With r²SCAN, we obtain for AlNS2Zn2 (space group Cmc2_1) an effective mass of electrons of 0.23 m_0. With MEAM (force field), we obtain for Pt3Cu4 (space group R3m) (+2% biaxial strain in the (0001) plane) an atomic volume of 13.8 Å3/atom. Calculations on Lu2Ge2O7 (space group P43212) with r2SCAN+D3(BJ)-ATM yield an ε_s of 10.7. With r2SCAN-L, we obtain for Fe3TiTl2 (space group P4/mmm) (remark: doubtful) a net magnetization of 1.01 μB per atom. With HSE, we obtain for CoMgMnPt (space group P-42m) a net magnetization of 1.36 μB per atom. With r²SCAN, we obtain for Ta7Cu6 (space group R-3m) (+0.5% biaxial strain in the (0001) plane) an electronic density of states near the Fermi level (within about 0.4 eV) of 0.724 states/eV per atom, an E_strained − E_unstrained of 0.727 meV per atom and a mean in-plane stress σ_∥ (positive = tensile) of 1.799 GPa. Calculations on La3Pt4Sc (space group P4/mmm) with HSE yield an atomic volume of 22.7 Å3/atom. Calculations on Co3Fe2Ge (space group P-3m1) with GGA-PBEsol yield an atomic volume of 11.2 Å3/atom. With DFT-LDA, we obtain for Sr2PtAl (space group R3m) an atomic volume of 31.5 Å3/atom. With GGA-PBEsol, we obtain for BiScZn (space group I4/mmm) an electronic density of states near the Fermi level (within about 0.2 eV) of 0.760 states/eV per atom. In experiments on MgGeO3 (C2/c), the volume is 10.88 Å³/atom (293 K, diffraction). With MACE-MPA-0 (machine-learned potential), we obtain for perovskite MgGeO3 (space group Pnma) an atomic volume of 9.5 Å3/atom. Calculations on RuCoCu2Al2 (space group Fmm2) with r2SCAN+rVV10 yield an atomic volume of 13.0 Å3/atom. With r²SCAN, we obtain for S2TeZr (space group Pm) an electronic density of states near the Fermi level (within about 0.2 eV) of 0.036 states/eV per atom. With HISS, we obtain for Al2CoCu2PtZr2 (space group P-4m2) an atomic volume of 15.0 Å3/atom. Calculations on Cd2MgPd5 (space group I4/mmm) with GGA-PBEsol yield a wavenumber of the lowest-lying optical phonon at the Brillouin zone centre (negative if imaginary) of 108.4 cm^-1. Calculations on CsHgBr3 (space group Pm-3m) with TPSS (remark: doubtful: it includes the strain energy of another functional's geometry) yield a formation energy from the elements of -1.07 eV/atom. Calculations on Co2PdSn4 (space group C2/m) with MACE-MPA-0 (machine-learned potential) (remark: without LO-TO splitting) yield a highest-frequency Γ mode without LO–TO splitting of 213 cm^-1. Calculations on AuF2Li (space group R-3m) with r2SCAN+D3(BJ) (remark: doubtful: it includes the strain energy of another functional's geometry) yield a formation energy from the elements of -1.96 eV/atom. With TASK, we obtain for AgCr3O8 (space group C2/m) a largest atomic spin magnetic moment of 2.833 μB. Calculations on Cu3AuPd6 (space group C2) with EAM (force field) (remark: without LO-TO splitting) yield a highest-frequency Γ mode without LO–TO splitting of 218 cm^-1. With r²SCAN, we obtain for Y2InAlN4 (space group C2/m) a ρ of 6.223 g/cc, an avg. NN distance r_NN of 2.242 Å, a lattice parameter a of 10.69 Å, a lattice constant b of 3.326 Å, a unit-cell parameter c of 5.745 Å and an angle β between the conventional lattice vectors a and c of 100.9 °. With r²SCAN, we obtain for Pt3Sb4Sr2Zr (space group P-4m2) a formation energy from the elements of -0.88 eV/atom. Calculations on C4H6Te4 (space group P2_1/c) with r2SCAN+D3(BJ) yield an electronic density of states near the Fermi level (within about 0.4 eV) of 0.113 states/eV per atom and a Hill-averaged Poisson ratio of 0.276. With HSE, we obtain for BaCoC2O6 (space group R-3m) (spins ferromagnetic) a net magnetization of 0.30 μB per atom.